First-principles data

[B3LYP] orthorhombic InVO4: formation energy = -2.27 eV per atom
[vdW-DF-cx] PdTe2 in P-3m1: formation energy = -0.34 eV per atom [measured: formation enthalpy -75.75 kJ/mol (298.15 K, solution calorimetry)]
[PBEsol] Lu5In3 in P63/mcm: formation energy = -0.36 eV per atom
[rev-vdW-DF2] Sc2Al in P63/mmc: formation energy = -0.36 eV per atom
[r²SCAN] SrMg3SiN4 in I41/a: formation energy = -1.18 eV per atom
[vdW-DF2] alpha-Li2IrO3 in C2/m: formation energy = -1.70 eV per atom
[vdW-DF3-opt2] alpha-SnSe: formation energy = -0.47 eV per atom [measured: formation enthalpy -21.7 kcal/mol (298 K, hot-zone calorimetry)]
[AM05] L21 Co2TiSi: formation energy = -0.74 eV per atom [measured: formation enthalpy -245.6 kJ/mol (powder, 298 K, high-temperature direct synthesis calorimetry)]
[HSE06] hexagonal NiS: formation energy = -0.79 eV per atom [measured: formation enthalpy -92.8 kJ/mol (NiAs type, 298 K)]
[BEEF-vdW, with its ensemble's spread] CrB-type ScSi in Cmcm: formation energy = -0.81 eV per atom
[LDA] NaCl-type HoN: formation energy = -2.09 eV per atom [measured: formation enthalpy -356 kJ/mol (rock salt)]
[RPBE] 1T-HfTe2 (remark: it relaxed far from the starting structure): formation energy = -0.85 eV per atom
[r2SCAN, corrected for spin-orbit coupling] ZnSb2O6 in P42/mnm: formation energy = -1.59 eV per atom
[AM05] CaB6 in Pm-3m: formation energy = -0.38 eV per atom [measured: formation enthalpy -28.6 kcal/mol (298 K)]
[rVV10] Cu3PS4 in Pmn21: formation energy = -0.30 eV per atom
[vdW-DF-cx] LaAgSb2 in P4/nmm: formation energy = -0.77 eV per atom
[revPBE] TlCr5Se8 in C2/m: formation energy = -0.52 eV per atom
[B3LYP] LaCuOSe in P4/nmm: formation energy = -2.26 eV per atom
[PET-OMat (a learned potential that was trained on PBE), at its own relaxed structure and not DFT's] CsNO3 in P31: formation energy = -1.01 eV per atom [measured: formation enthalpy -506.1 kJ/mol, or -1.049 eV/atom (298.15 K, National Bureau of Standards evaluation of thermochemical measurements)]
[r2SCAN0] delta-Y2S3: formation energy = -2.51 eV per atom [measured: formation enthalpy -1180 kJ/mol (298 K)]
[rev-vdW-DF2] Ag3PO4 in P-43n: formation energy = -1.12 eV per atom [measured: formation enthalpy -990 kJ/mol (cubic, 298 K)]
[OFR2] α-P4S3: formation energy = -0.14 eV per atom [measured: formation enthalpy -155 kJ/mol (298 K, relative to red phosphorus)]
[revTPSS] CsTmCdTe3 in Cmcm: formation energy = -1.10 eV per atom
[HSE06] famatinite-type Cu3SbSe4: formation energy = -0.28 eV per atom [measured: formation enthalpy -178 kJ/mol (at 298 K, by electromotive force measurements)]
[revPBE+D3] farringtonite Mg3(PO4)2: formation energy = -2.56 eV per atom [measured: formation enthalpy -3780 kJ/mol, or -3.014 eV/atom (powder, 298 K, tabulated thermochemical value)]
[r²SCAN] cubic Laves phase LuIr2: formation energy = -0.88 eV per atom
[PBE] stibnite Sb2S3 in Pnma: formation energy = -0.26 eV per atom [measured: formation enthalpy -151.4 kJ/mol, or -0.3138 eV/atom (stibnite, 298.15 K)]
[PET-OMATPES (a learned potential that was trained on r2SCAN), at its own relaxed structure and not DFT's] Ni3Sn-type LaAl3 in P63/mmc: formation energy = -0.48 eV per atom [measured: formation enthalpy -176 kJ/mol (powder, direct calorimetry)]
[r2SCAN0] TiS3 in P21/m: formation energy = -1.19 eV per atom
[PBE0] TlSe-type TlInSe2: formation energy = -0.64 eV per atom
[PBE] CsCl-type NiGa: formation energy = -0.35 eV per atom [measured: formation enthalpy -91 kJ/mol (B2)]
[r2SCAN+rVV10] GaNb4S8 in F-43m: formation energy = -1.21 eV per atom